First-principles data

## TaNbO5 (Pm), +2.4% biaxial strain in the (001) plane
r²SCAN results
V/N: 14.3 A^3/atom

## Cs₂NaScCl₆ double perovskite, ε_biax = -2% in the (001) plane
rSCAN results
V/N: 27.8 A^3/atom

## BaSnBi2 (Cmcm), +3% biaxial strain in the (100) plane
GGA-PBEsol results
V/N: 34.2 A^3/atom

## RuTiTaO₆ (No. 102)
PET-OMat-S (machine-learned potential) results
V/N: 11.2 A^3/atom

## Ag₃P₁₁ (No. 8)
revTPSS results
V/N: 20.3 A^3/atom
expt.: volume 20.31 Å³/atom (diffraction)

## IrO2 (Pa-3)
LDA results
V/N: 9.4 A^3/atom
expt.: IrO2 (P42/mnm): volume 10.68 Å³/atom (diffraction)

## AlW3 (Immm)
GGA-PBEsol results
V/N: 15.4 A^3/atom

## Mg2HfGeO6 (R3), +3.6% uniaxial strain along [0001]
GGA-PBEsol results
V/N: 10.8 A^3/atom

## Hf2N2O (C2/m), -2% biaxial strain in the (001) plane
PET-OMat-S+D3(BJ) (machine-learned potential) results
V/N: 11.4 A^3/atom

## La₄Pt₃Zn (No. 25)
GGA-PBEsol results
V/N: 24.8 A^3/atom

## MoC (P63/mmc)
BEEF-vdW results
V/N: 10.6 A^3/atom

## cubic K₂SnCl₆, -2.25% uniaxial strain parallel to [110]
PET-MAD-S 1.6 (machine-learned potential) results
V/N: 27.5 A^3/atom
expt.: unstrained K2SnCl6 (Fm-3m): volume 27.64 Å³/atom (diffraction)

## Cu₂ZnGeS₄ (No. 40), ε_biax = -2% in the (001) plane
HSE06 results
remark: doubtful: the cell may not be fully relaxed
V/N: 18.9 A^3/atom

## CV₂ (No. 164), -1.2% uniaxial strain parallel to [0001]
PET-MAD-S 1.6 (machine-learned potential) results
V/N: 10.7 A^3/atom
expt.: unstrained CV2 (Pbcn): volume 10.99 Å³/atom (diffraction)

## Fe₇Al (No. 139), ε_biax = +1.2% in the (001) plane
LDA results
V/N: 10.7 A^3/atom

## VRe (No. 221)
SOGGA results
V/N: 13.5 A^3/atom